{"compound": "hexagonal NiTe", "system": "biaxially strained by +0.5% in the (0001) plane", "method": "DFT-PBEsol", "volume [Å³ per atom]": 18, "observed": "unstrained NiTe (P63/mmc): volume = 18.15 Å³/atom (diffraction)"}
{"compound": "Ti₄CN", "space_group": "I4̄m2, No. 119", "method": "PET-MAD-S 1.6 (machine-learned potential)", "volume [Å³ per atom]": 13}
{"compound": "Sn₄C₃Ge", "space_group": "P3m1, No. 156", "system": "ε_[0001] = -1.5%, uniaxial", "method": "rev-vdW-DF2", "density of states within about 0.2 eV of the Fermi level [states/eV per atom]": 0.194}
{"compound": "Mg₂Cd₃Co₃O₈", "space_group": "Pm, No. 6", "method": "DFT-PBEsol", "remark": "not the ground state", "volume [Å³ per atom]": 13}
{"compound": "Ba₂TiZrO₆", "space_group": "P4/mmm, No. 123", "method": "DFT-PBEsol", "density [g/cm³]": 6.168, "mean distance to the nearest neighbour [Å]": 2.175, "lattice constant a [Å]": 4.106, "lattice constant c [Å]": 8.141, "mean distance from the Ti site to its 6 nearest neighbours [Å]": 2.015}
{"compound": "ThTiB4", "space_group": "Cmmm", "method": "LAK", "density of states within about 0.4 eV of the Fermi level [states/eV per atom]": 0.286}
{"compound": "NaDyS2", "space_group": "R-3m", "method": "MS2", "theoretical band gap [eV]": 0.0}
{"compound": "In₄Ga₂As₃Sb₃", "space_group": "C2, No. 5", "system": "ε_[001] = +1.2%, uniaxial", "method": "DFT (r2SCAN)", "energy relative to the unstrained cell [meV/atom]": 0.678, "uniaxial stress, positive in tension [GPa]": 0.639}
{"compound": "PbFe₂TiO₆", "space_group": "R3, No. 146", "method": "PBE+U", "hole mass (harmonic mean over directions) [m_e]": 1.843, "largest spin moment on one atom [μB]": 4.111}
{"compound": "Cd₂SSe", "space_group": "Pm, No. 6", "system": "under uniaxial strain of -1.5% in the [100] direction, other dimensions fixed", "method": "Stillinger-Weber (force field)", "energy relative to the unstrained cell [meV/atom]": 1.992, "uniaxial stress, positive in tension [GPa]": -1.641}
{"compound": "defect chalcopyrite ZnGa₂Te₄", "method": "DFT-PBEsol", "mean electron mass [electron masses]": 0.33}
{"compound": "AuSn₈Sb", "space_group": "C222, No. 21", "system": "biaxially strained by +2.25% in the (001) plane", "method": "AM05", "density of states within about 0.2 eV of the Fermi level [states/eV per atom]": 0.472}